Calculated properties

Within HSE06 hybrid DFT, Ag16Ga15AlSe24S8 in P1 is found to have a calculated band gap of 1.64 eV. HfTaSi in I4/mmm was studied in r2SCAN meta-GGA, where its atomic volume equals 17.7 Å^3/atom. KAg7B24O40 in P1 was studied in r2SCANh, where its calculated band gap including spin-orbit coupling equals 3.76 eV, its mass per unit volume equals 4.20 g/cm³ and its E_compound − E_competing phases equals 14 meV/atom. The (001) surface of Sc5Te2 in Cmcm was studied in DFT (PBEsol), where its work function equals 3.29 eV. LaGdC4 in Cmmm was studied in r2SCAN meta-GGA, where its atomic volume equals 15.9 Å^3/atom. Ag2BiGa2Al7S16 in C2 was studied in DD-r2SCANH with spin-orbit coupling, where its energy by which the lowest direct gap exceeds the band gap with the DD-r2SCANH functional equals 0.43 eV. Within HSEsol, CaCd23Be6Se30 in P1 is found to have a total magnetic moment per atom of 0.00 μB/atom. Within r2SCAN meta-GGA, Zr4AlN2 in P6_3/mmc is found to have a ⟨γ⟩_Wulff of 1.806 J/m², a percentage area of the main crystallographic form in the equilibrium habit of 39 %, an ECS flatness of 1, an elongation of the Wulff shape of 1.19, an equilibrium morphology sphericity of 0.94 and a nanoparticle formation energy (size 5 nm) of -1.025 eV/atom. The (0001) surface of InZr3N2 in P6_3/mmc was studied in r2SCAN meta-GGA, where its specific surface energy equals 1.84 J/m². Within HSE06 hybrid DFT, Sr16Sc15InO40 in Cm is found to have a calculated band gap of 5.35 eV. Within r2SCAN+rVV10, the neutral cadmium vacancy in CdZn2S3 in Cc is found to have a net magnetic moment of the vacancy supercell relative to the pristine supercell of 0.00 μ_B. The (010) surface of ScMg5Ga2 in Immm was studied in r2SCAN+rVV10, where its work function equals 3.32 eV. Within the study of adsorption in HSE06+D4 (starting from r2SCAN+rVV10's structures), the (0001) surface of MgBe2P2 in P-3m1 is found to have a HSE06-D4 adsorption energy of CO of -0.97 eV. Within the study of doping limits (r2SCAN, against HSE06's band edges), MgCdGe2P4 in I-4 is found to have a depth of the n-type pinning level below the bottom of the conduction band of 0.43 eV and a lowest Fermi level attainable by p-type doping, referenced to the VBM of 0.30 eV. cubic scandium oxide was studied in r2SCAN meta-GGA, where its atomic volume equals 11.9 Å^3/atom. In the lab, it shows a volume of 11.80 Å³/atom (diffraction). Within the study of adsorption in HSE06+D4 (starting from r2SCAN's structures), the (111) surface of ditungsten trinitride in Cm is found to have an O* adsorption energy ΔE_ads (hybrid DFT, HSE06+D4) of -1.16 eV. Fe47GaGe16 in I4/mmm was studied in r2SCAN meta-GGA, where its maximum on-site magnetic moment equals 2.76 μ_B, its net magnetization equals 1.81 T, its absolute DOS spin polarization at E_F equals 2 % and its magnetic energy difference ΔE = E_other − E_FM (lowest-energy other order) equals 65 meV per magnetic atom. Within r2SCAN meta-GGA, BaCuGa in P213 is found to have a mass per unit volume of 5.84 g/cm³, an E_compound − E_competing phases of -11 meV/atom, a crystal binding energy relative to isolated atoms of 3.26 eV/atom and a DOS at the Fermi level of 0.24 per eV per atom. Cs16Ag7Nd8MgBr48 in Fm-3m was studied in HSEsol (remark: 4f moments left out), where its total magnetic moment per atom equals 0.00 μB/atom. The (001) surface of Sc3RuC4 in Immm was studied in r2SCAN+rVV10, where its work function equals 2.24 eV. The (10-13) surface of ordered Li2Mg0.5Hg0.5 in P-3m1 was studied in r2SCAN meta-GGA, where its specific surface energy equals 0.64 J/m². paramelaconite (Cu4O3) was studied in DFT (PBEsol), where its heat of formation equals -0.50 eV/atom. Within BEEF-vdW, ErNi2Al3 in P6/mmm is found to have a heat of formation of -0.66 eV/atom. Within r2SCAN meta-GGA, the (001) surface of Na4RuO4 in I4/m is found to have a r2SCAN-calculated adsorption energy E_ads for OH of -0.46 eV. Ca2ZnAsN in P4/mmm was studied in r2SCAN meta-GGA, where its total magnetic moment per atom equals 0.00 μB/atom. Within rev-vdW-DF2, Ta3SeI3Br4 in P3m1 is found to have an atomic volume of 28.0 Å^3/atom. Within r2SCAN meta-GGA, a neutral N vacancy in ZrMoN in P4/nmm is found to have a net magnetic moment of the vacancy supercell relative to the pristine supercell of 0.00 μ_B. The (11-2) surface of As2TeS6 in C2/m was studied in r2SCAN+D4 (remark: perhaps lowered by a distortion), where its specific surface energy equals 0.20 J/m². Ag16Hg7Ge8NbS32 in P1 was studied in r2SCAN meta-GGA, where its shear elastic modulus equals 13 GPa and its modulus of elasticity equals 37 GPa. Within r2SCAN meta-GGA, titanium orthosilicate in I4_1/amd (no spin) is found to have a heat of formation of -3.05 eV/atom. Within r2SCAN meta-GGA, thorium hexaboride in Pm-3m is found to have a mass per unit volume of 7.11 g/cm³, an E_compound − E_competing phases of -31 meV/atom, a crystal binding energy relative to isolated atoms of 6.68 eV/atom and a DOS at the Fermi level of 0.20 per eV per atom. When ThB6 (Pm-3m) is measured, the density is 7.1 g/cm³ (CaB6 type, X-ray density) and the cohesive energy is 6.26 eV per atom (cubic, atomization energy from thermochemical data at 298 K). Cd on In's site in InAl3As4 in P-43m was studied in the study of a defect (r2SCAN, against HSE06's band edges), where its E_form (mid-gap Fermi level, growth conditions favoring the defect) equals 0.14 eV.